{"compound": "Hf5NbC3", "space_group": "P31m", "method": "GGA-PBEsol", "ΔH_f [eV per atom]": -0.65}
{"compound": "MnFeSi4", "space_group": "P4/mmm, no. 123", "system": "Ge dopant on a Si site (GeSi) (next to 4 Mn and 1 Si), on 1 of 36 sublattice sites", "method": "PBEsol+DMFT", "maximum PM-phase persistent d-shell moment [μB]": 0.606, "largest instantaneous d-shell magnetic moment [μB]": 1.868}
{"compound": "Co2Sb3(10-11) surface", "space_group": "R-3c, no. 167", "system": "film thickness 7.9 Å", "method": "GGA-PBEsol", "DOS near E_F (about ±0.2 eV) [states/eV per atom]": 0.917}
{"compound": "ordered PbS0.5Te0.5", "space_group": "P1, no. 1", "system": "Se dopant on a S site (SeS) (site 2 of 3), on 1 of 6 sublattice sites", "method": "AM05", "remark": "doubtful: it includes the strain energy of another functional's geometry", "substitution energy [eV]": -0.14}
{"compound": "Ba3AuAg3", "system": "thin (100)-oriented layer, thickness t ≈ 11 Å (ordered-cell indices), Zn substitution at the outermost Ag sites", "method": "GGA-PBEsol", "average nearest-neighbor distance [Å]": 2.978, "thickness between the outermost atoms [Å]": 9.722, "nearest-neighbour separation between a substitutional atom and the host film [Å]": 2.575}
{"compound": "BaMg2FeH8", "space_group": "P-3m1", "system": "(10-10) surface, 7.8 Å film", "method": "HISS", "calculated min. direct gap [eV]": 4.677}
{"compound": "Mg2YAu2", "space_group": "I4/mmm", "system": "Ag substituting for Au, 1 in 10", "method": "GGA-PBEsol", "DOS near E_F (about ±0.4 eV) [states/eV per atom]": 0.532}
{"compound": "ordered AlP0.4As0.2Sb0.4(100) surface", "space_group": "Imm2, no. 44", "system": "film thickness 4.1 Å", "method": "HSE", "calculated min. direct gap [eV]": 2.584}
{"compound": "OsHBr6", "space_group": "C2/m, no. 12", "method": "HSE06+D3", "largest single-site spin moment (m_max) [μB]": 2.018}
{"compound": "RuIr5(100) surface", "space_group": "Cmmm, no. 65", "system": "film thickness 7.6 Å", "method": "LDA", "remark": "doubtful: it includes the strain energy of another functional's geometry", "specific surface energy [J/m²]": 4.05}
{"compound": "FeOBr (iron(III) oxide bromide)", "space_group": "P2/c, no. 13", "system": "neutral Br vacancy (VBr), 24 atoms per supercell", "method": "HSE12", "remark": "doubtful", "calculated largest spacing between adjacent energy levels near the Fermi level [eV]": 1.773}
{"compound": "BaCu2SnS4", "space_group": "P3121", "method": "GGA-PBEsol", "calculated largest spacing between adjacent energy levels near the Fermi level [eV]": 0.409, "calculated HOMO-LUMO energy gap ΔE_HL [eV]": 0.409, "expt.": "band gap 1.96 eV (powder, 295 K, diffuse reflectance)"}
{"compound": "KBO2", "space_group": "R-3c", "system": "Ge substituting for B, 1 in 12", "method": "HSE", "calculated largest spacing between adjacent energy levels near the Fermi level [eV]": 2.470, "calculated HOMO-LUMO energy gap ΔE_HL [eV]": 2.338, "total magnetic moment per cell [μB]": 1, "largest single-site spin moment (m_max) [μB]": 0.181}
{"compound": "ScHfIrRh", "space_group": "F-43m", "system": "neutral Rh vacancy, 32-atom cell, from the pure elements", "method": "r²SCAN", "formation energy [eV]": 1.39}
{"compound": "Au6In2Bi3Sb", "space_group": "Pm", "method": "GGA-PBEsol", "ΔH_f [eV per atom]": -0.12}
{"compound": "Sr2MgSn", "space_group": "Fm-3m", "system": "(110) surface, 11.3 Å film", "method": "r2SCAN+D3(BJ)-ATM", "specific surface energy [J/m²]": 0.61}
{"compound": "Mo3CoNi2Si3", "space_group": "Imm2, no. 44", "method": "r²SCAN", "lattice parameter along the a axis [Å]": 3.707, "b [Å]": 4.054, "lattice parameter c [Å]": 17.08, "ρ_calc [g/cc]": 7.096, "average nearest-neighbor distance [Å]": 2.372, "shortest nearest-neighbor distance [Å]": 2.346}
{"compound": "TaWS3Se", "space_group": "Cm, no. 8", "system": "two-dimensional (2D) nanosheet, 1L", "method": "r2SCAN+D3(BJ)", "remark": "doubtful", "work function Φ [eV]": 5.95}
{"compound": "ZrRh3Zn2(10-10) surface", "space_group": "P-3m1, no. 164", "system": "film thickness 11.3 Å", "method": "HSE03", "work function Φ [eV]": 3.91}
{"compound": "Sr2Pt4Zn3Ga", "space_group": "C222", "system": "Co substituting for Pt (site 1 of 3), 1 in 12", "method": "GGA-PBEsol", "substitution energy [eV]": 1.90}
{"compound": "Zr2Ti4NbN7", "space_group": "R-3m, no. 166", "system": "Sn dopant on a Ti site (SnTi) (site 2 of 2), Sn doping level: 8.33%", "method": "GGA-PBEsol", "DOS near E_F (about ±0.4 eV) [states/eV per atom]": 0.396}
{"compound": "ZrSSe", "space_group": "P2/m, no. 10", "system": "two-dimensional (2D) nanosheet, 3-layer", "method": "HISS", "CBM effective mass [m0]": 0.41}
{"compound": "Ta4B3Sn", "space_group": "P63/mmc, no. 194", "system": "neutral B vacancy (VB) (site 1 of 2), 48 atoms per supercell", "method": "r²SCAN", "DOS near E_F (about ±0.4 eV) [states/eV per atom]": 0.297}
{"compound": "Mn4Co3Ni(110) surface", "space_group": "P4/mmm, no. 123", "system": "film thickness 4.0 Å", "method": "r²SCAN", "net magnetization [μB/atom]": 2.93}
{"compound": "VIr6Rh", "space_group": "P4/mmm, no. 123", "system": "neutral H interstitial (H_i), 32-atom cell, μ_i = μ_i(pure element)", "method": "HSE", "remark": "doubtful: it includes the strain energy of another functional's geometry", "formation energy [eV]": 0.44}
{"compound": "ordered Hf0.8Zr0.2S0.8Se1.2", "space_group": "Cm, no. 8", "method": "PET-OMat-S+D3(BJ) (machine-learned potential)", "G_H [GPa]": 28.43, "isotropic Young's modulus in the Voigt–Reuss–Hill (VRH) scheme [GPa]": 69.04, "Poisson's ratio (Voigt–Reuss–Hill average)": 0.214}
{"compound": "CaPt2GeSi(100) surface", "space_group": "P4/nmm, no. 129", "system": "film thickness 8.5 Å", "method": "r²SCAN", "calculated bandgap [eV]": 0.00}
{"compound": "Mn2ZrCSi", "space_group": "Cmcm", "system": "N substituting for C, 1 in 6", "method": "r²SCAN", "DOS near E_F (about ±0.4 eV) [states/eV per atom]": 0.536, "spin polarisation of the electronic states near the Fermi level [%]": 13.85, "total magnetic moment per cell [μB]": 22.9, "largest single-site spin moment (m_max) [μB]": 2.369}
{"compound": "Ti2ZrMoSeS7", "space_group": "Cm, no. 8", "method": "r²SCAN", "DOS near E_F (about ±0.4 eV) [states/eV per atom]": 0.295, "spin polarisation of the electronic states near the Fermi level [%]": 71.28, "largest single-site spin moment (m_max) [μB]": 1.349}
{"compound": "ordered Sn0.125Ge0.875", "space_group": "P-4m2, no. 115", "system": "neutral Sn vacancy (VSn), 32-atom supercell, Ge-rich conditions", "method": "r²SCAN", "formation energy [eV]": 2.76}
{"compound": "Cd11RuTe12", "space_group": "C2", "method": "GGA-PBEsol", "lattice parameter along the a axis [Å]": 15.53, "b [Å]": 8.998, "lattice parameter c [Å]": 10.19}
{"compound": "Ti3TaMn2(110) surface", "space_group": "P4/mmm, no. 123", "system": "film thickness 8.4 Å", "method": "r2SCAN+rVV10", "calculated bandgap [eV]": 0.00}